Simulation summary

formula & space group & system & functional & remark & theoretical energy gap [eV] & experiment \\
\hline
In$_5$PAs$_4$ & #160 & - & hybrid DFT (HSE06) & - & 0.5 & - \\
Au2GaAlSe4 & I-42m & - & hybrid DFT (HSE06) & - & 0.4 & - \\
MnTiF$_6$ & #2 & - & hybrid DFT (HSE06) & - & 3.5 & - \\
Cd$_2$HgSeTe$_2$ & #8 & - & DFT (r2SCAN) & - & 0.5 & - \\
zinc-blende CdSe & - & +1% (110) biaxial strain & DFT-LDA & - & 0.3 & unstrained CdSe (sphalerite, F-43m): band gap 1.7 eV (300 K, direct) \\
SbGa$_4$As$_5$ & #160 & - & rev-vdW-DF2 & - & 0.0 & - \\
Zn$_5$S$_4$Te & #156 & -3% [1$\bar{1}$00] uniaxial strain & DFT (r2SCAN) & - & 0.4 & - \\
BiSBr & #186 & fixed BiSeBr cell & HSE06+D3(BJ) & - & 2.4 & unstrained BiSBr (SbSI type, Pnma): band gap 1.88 eV \\
PtTa$_2$S$_4$Se$_2$ & #12 & - & HSE06+D3(BJ) & - & 0.0 & - \\
Hf$_2$ZrTi$_3$Nb$_3$Ga$_3$ & #35 & - & hybrid DFT (HSE06) & - & 0.0 & - \\
LaLuO$_3$ & #187 & - & hybrid DFT (HSE06) & - & 3.2 & LaLuO3 (Pnma): optical gap 5.6 eV (at an unstated temperature, on a single crystal) \\
wurtzite BeS & - & +2% (0001) biaxial strain & hybrid DFT (HSE06) & - & 4.9 & unstrained BeS (F-43m): band gap 5.5 eV \\
trigonal LiNbO$_3$ & - & - & hybrid DFT (HSE06) & - & 5.1 & band gap 4.0 eV (trigonal) \\
LaAgNiZn & #160 & fixed LaRhNiZn cell & DFT (r2SCAN) & - & 0.0 & - \\
NbTiMo$_4$ & #35 & - & OFR2 & - & 0.0 & - \\
HgZnSSe & #156 & +2% (0001) biaxial strain & WC & - & 0.0 & - \\
Sc$_4$Se$_3$STe$_2$ & #5 & -2% (010) biaxial strain & DFT (r2SCAN) & - & 0.9 & - \\
BaSrW$_2$O$_8$ & #82 & - & sX-LDA & - & 5.9 & - \\
Li2SnGeS4 & I-42m & - & hybrid DFT (HSE06) & - & 2.4 & - \\
LaNiSi2 & R-3m & - & HISS & - & 0.0 & - \\
Ga$_2$CO & #166 & fixed Al$_2$CO cell & hybrid DFT (HSE06) & - & 0.7 & - \\
Al2SnSe & I-42d & - & hybrid DFT (HSE06) & - & 1.6 & - \\
Au$_3$Ga$_3$SSe$_5$ & #8 & - & HSE06+D3(BJ) & - & 0.0 & - \\
ScZrCoZn & #99 & under +3% shear between [001] and [100] & hybrid DFT (HSE06) & - & 0.0 & - \\
Cs2AuBr & Cmcm & on the lattice of Cs2AuCl & DD-r2SCANH & - & 1.7 & - \\
akimotoite (MgSiO$_3$) & - & - & hybrid DFT (HSE06) & - & 8.1 & MgSiO3 (enstatite, Pbca): band gap 8.8 eV (300 K, normal-incidence specular reflectance) \\
C40 VSi2 & P6422 & - & PBEsol+DMFT & - & 0.0 & band gap 0 eV (a metal, no gap) \\
Ga2TaAsO8 & Cmmm & -2.4% biaxial strain in the (010) plane & hybrid DFT (HSE06) & - & 3.4 & - \\
Li$_2$ScO$_6$Cl & #148 & - & optB88-vdW & - & 1.2 & - \\
AgAlS$_2$ & #115 & - & r2SCANh & - & 2.8 & AgAlS2 (I-42d): band gap 3.13 eV (single crystal, room-temperature gap) \\
Ti2VPd3Ge3 & Amm2 & - & DFT-LDA & not the ground state; doubtful & 0.0 & - \\
fluorite-type PtGa$_2$ & - & +1% [001] uniaxial strain & rVV10 & - & 0.0 & unstrained PtGa2 (CaF2 type, Fm-3m): band gap 0 eV (a metal, no gap) \\